Computed values

r2SCAN predicts that Zr2PdPtGe2 (Pmc21) has a volume of 17 Å³/atom.

When TiAl2 (Cmmm) is measured, the volume is 16.09 Å³/atom (diffraction). MACE-MPA-0 (machine-learned potential) gives TiAl2 (P2/m) a volume of 16 Å³/atom.

MACE-MPA-0 (machine-learned potential) predicts that Be2Mg5ZnS8 (C2) has a volume of 20 Å³/atom.

r2SCAN gives VMn2As (Fm-3m) a volume of 11 Å³/atom.

r2SCAN gives WNi2Si3 (Pmc21) a volume of 13 Å³/atom.

r²SCAN+D3(BJ) predicts that MoReS4 (Pm) has a volume of 18 Å³/atom.

PBEsol gives Cs4IrS4 (C2/m) (remark: not the ground state) a volume of 34 Å³/atom.

r2SCAN predicts that TaNi5 (C2/m) has a volume of 11 Å³/atom.

MACE-MPA-0 (machine-learned potential) gives Nb8Ni3Pt (C2/m) a volume of 16 Å³/atom.

PET-MAD-S 1.6 (machine-learned potential) gives IrPb4 (P4/nbm) a volume of 27 Å³/atom.

In the lab, CsAsF4 (P21) shows a volume of 21.10 Å³/atom (diffraction). PBEsol gives CsAsF4 (C2) a volume of 21 Å³/atom.

r2SCAN predicts that Sr3Al2O6 (I4/mmm) has a volume of 13 Å³/atom.